- HRhS2 (Pmn21): HSE06+D3 computed smallest direct gap 1.700 eV
- B1 yttrium nitride, uniaxial [001] strain of +1.5%: DD-RSH-CAM computed smallest direct gap 1.551 eV; vs experiment: unstrained YN (Fm-3m): smallest direct gap 1.45 eV (powder, optical absorption edge)